KLuFe<sub>6</sub>O<sub>8</sub> (R-3) was studied in r2SCAN, where its total magnetic moment per atom equals 0.00 μB/atom.
Within PBEsol, Rb<sub>4</sub>AgFeF<sub>8</sub> (C2/m) (uniaxially strained by -1% along [010]) (remark: not the ground state) is found to have an average lateral strain of 0.249 %.
Within PBE, LuTaO4 (Cmmm) is found to have a calculated VBM–CBM gap of 2.74 eV.
Within PBE, rhombohedral Sb (R-3m) (-0.75% uniaxial strain along [0001]) (remark: doubtful: the k-mesh, or the interpolation on it, may be too coarse) is found to have an electronic density of states near the Fermi level (within about 0.2 eV) of 0.063 states/eV per atom.
In experiments on GeS (Pnma), the volume is 20.48 Å³/atom (diffraction). Within PBE, GeS (R3m) is found to have a volume per atom of 21.0 Å³ per atom.
Within MEAM (force field), CoCu (Imma) is found to have a bulk elastic modulus of 180 GPa.
Within MACE-MPA-0 (machine-learned potential), Li2Pd3SN8 (R-3m) is found to have a volume per atom of 10.5 Å³ per atom.
Sr4MoMn3O12 (P4/mmm) was studied in r2SCAN, where its total magnetic moment per atom equals 0.55 μB/atom.
M'-YTaO4 (P2/c) (-1.5% biaxial strain in the (001) plane) was studied in PBEsol, where its directionally averaged hole effective mass (harmonic mean) equals 1.843 m_e, its E(ε) − E(0) equals 5.325 meV per atom and its mean biaxial stress (tension positive) equals -4.515 GPa.
thiospinel ZnCr<sub>2</sub>S<sub>4</sub> (biaxially strained by -0.8% in the (001) plane) was studied in PBE, where its maximum local spin moment equals 2.718 Bohr magnetons, its E(ε) − E(0) equals 1.156 meV per atom and its mean biaxial stress (tension positive) equals -1.092 GPa.
Within PBE, TiSi<sub>6</sub>C<sub>7</sub> (R3m) (biaxially strained by +0.75% in the (0001) plane) is found to have a calculated smallest direct gap of 1.475 eV.
Within PBE, Mo<sub>5</sub>B<sub>2</sub>Si (I4/mcm) (P = 5 GPa) is found to have an electronic density of states near the Fermi level (within about 0.4 eV) of 0.596 states/eV per atom.
As measured, ZrO2 (phase not stated) has a refractive index of 2.15 (visible) and a size of the birefringence of 0.07. As measured, ZrO2 (tetragonal, P42/nmc) has an electronic permittivity of 4.9 (orientation average). Within PBE, rutile-type ZrO2 (P42/mnm) is found to have a lowest zone-center optical phonon frequency (negative if imaginary) of 116.2 cm^-1, an average electronic part of the relative permittivity of 5.092, a long-wavelength index of refraction (isotropic average) of 2.256 and a birefringence (n<sub>e</sub> − n<sub>o</sub>) of 0.145.
Within r2SCAN, Zn3SiGe2N6 (C2/m) is found to have a calculated VBM–CBM gap of 1.61 eV.
Within TPSS, MoBiBr (P-6m2) is found to have an electronic density of states near the Fermi level (within about 0.2 eV) of 1.016 states/eV per atom.
La<sub>2</sub>MnCoSi<sub>2</sub> (P-4m2) was studied in MACE-MPA-0 (machine-learned potential), where its polycrystalline shear modulus in the Voigt-Reuss-Hill approximation equals 27.41 GPa, its VRH Young's modulus equals 67.40 GPa, its c<sub>11</sub> equals 114.7 GPa, its c<sub>12</sub> equals 26.56 GPa, its c<sub>13</sub> equals 26.07 GPa and its c<sub>33</sub> equals 38.42 GPa.
Sc<sub>2</sub>InAl<sub>2</sub>N<sub>5</sub> (R-3m) (ordered R-3m structure with 0% unlike-atom pairs) was studied in PBE, where its calculated VBM–CBM gap equals 1.44 eV.
Within vdW-DF-cx, TlLiOS (P4/nmm) (cell parameters taken from LaLiOS) (remark: doubtful) is found to have an electronic density of states near the Fermi level (within about 0.2 eV) of 0.158 states/eV per atom.
Within LDA, Ga<sub>2</sub>STe<sub>2</sub> (R3m) (remark: without LO-TO splitting) is found to have a highest-frequency Γ mode without LO–TO splitting of 273 cm^-1.
Within PBEsol, Ta<sub>3</sub>WN<sub>4</sub> (Imm2) (biaxially strained by -1% in the (010) plane) is found to have a volume per atom of 10.3 Å³ per atom.
Hg<sub>4</sub>ZnS<sub>2</sub>Te<sub>3</sub> (R3m) was studied in Stillinger-Weber (force field) (remark: without LO-TO splitting), where its highest-frequency Γ mode without LO–TO splitting equals 330 cm^-1.
GaVCGe (P3m1) was studied in PET-OMat-S (machine-learned potential), where its volume per atom equals 15.5 Å³ per atom.
Experimentally, Fe (Im-3m) has a C12 of 146 GPa (α, 298 K), a C44 of 118 GPa (cubic, single crystal, 298 K, adiabatic) and an ordered moment of 2.22 μB (bcc, for Fe, polarised neutron diffraction). bcc Fe (Im-3m) was studied in PBE, where its c<sub>12</sub> equals 151.2 GPa, its c<sub>44</sub> equals 106.7 GPa and its maximum local spin moment equals 2.206 Bohr magnetons.
An atomically thin sheet of PbO (uniaxial strain ε<sub>xx</sub> = +1%, x ∥ shortest lattice vector) was studied in rev-vdW-DF2, where its valence band maximum below the vacuum level equals 4.75 eV.